- Rb3NaCr2O8 (space group P-3m1), (01-11) surface, no spin: DFT-r2SCAN E<sub>surf</sub> 0.3 J m-2
- Ni<sub>4</sub>Sc<sub>3</sub>Ti (space group P4/mmm): DFT-r2SCAN ΔH<sub>f</sub> -0.4 eV/atom
- NbTe<sub>4</sub> (space group P4/ncc): symmetry alone (an inversion centre) average spin splitting at the Fermi level (r2SCAN) 0.000 meV
- Fe3Co3Ga2B (space group P-62m): DFT-r2SCAN shear modulus 80 GPa, elastic modulus (E) 208 GPa
- Bi<sub>4</sub>Cu<sub>3</sub>La<sub>3</sub> (space group I-43d): strained cells' stresses (r²SCAN) P-wave modulus (AMSET input) 126 GPa
- CaF2 (space group Fm-3m): DFT-r2SCAN electronic dielectric constant 2.20; vs experimental value: electronic permittivity 2.056 (at visible frequencies)
- STeW (space group P-3m1): r²SCAN+D4 shear modulus 34 GPa, elastic modulus (E) 83 GPa
- MnO<sub>7</sub>Y<sub>3</sub> (space group C222<sub>1</sub>): r²SCAN, with HSE06's ε∞ highest zone-centre phonon wavenumber with the longitudinal-optical (LO) correction 711 cm⁻¹
- AgF<sub>6</sub>LuRb<sub>2</sub> (space group I4/m): DFT-HSE06 ΔH<sub>f</sub> -3.1 eV/atom
- Ba<sub>4</sub>SbSn (1 1 2) (space group I4mm): DFT-r2SCAN E<sub>surf</sub> 0.4 J m-2
- S<sub>2</sub>Te (space group R-3m): a photodiode's simulation (drift-diffusion, with HSE06's gap and carriers and r²SCAN+rVV10's spectrum) photodiode 3 dB bandwidth 2.08 GHz, bandwidth × quantum efficiency 2.05 GHz, saturation current density J<sub>sat</sub> 4156.1 A/cm², QE (λ = 850 nm) 99 %
- Mn3Ni5 (space group Cmmm): DFT-r2SCAN net magnetization 0.7 μ_B/atom
- MgZrO3 (space group R3c): DD-r²SCANH with spin-orbit coupling calculated band-gap energy 7.6 eV
- Ti2InC (space group P63/mmc): Meep, on r²SCAN wire-grid polarizer extinction ratio at 365 nm 30.5 dB, transmission of the wire grid at 365 nm 65 %
- Ca2Si5N8 (space group Cc): DFT-HSE06 calculated band-gap energy 4.7 eV; vs experimental value: optical gap 4.96 eV (roughly, at an unstated temperature, by diffuse reflection, on a powder)
- STi (space group P-6m2): DFT-r2SCAN D<sub>calc</sub> 4.47 g/cm^3, signed distance to the hull of all other phases (positive above) -125 meV atom⁻¹, cohesive energy 5.45 eV/atom, DOS at E<sub>F</sub> 0.15 per eV per atom; vs experimental value: STi (hexagonal, P63/mmc): density 4.46 g/cm³ (theoretical density)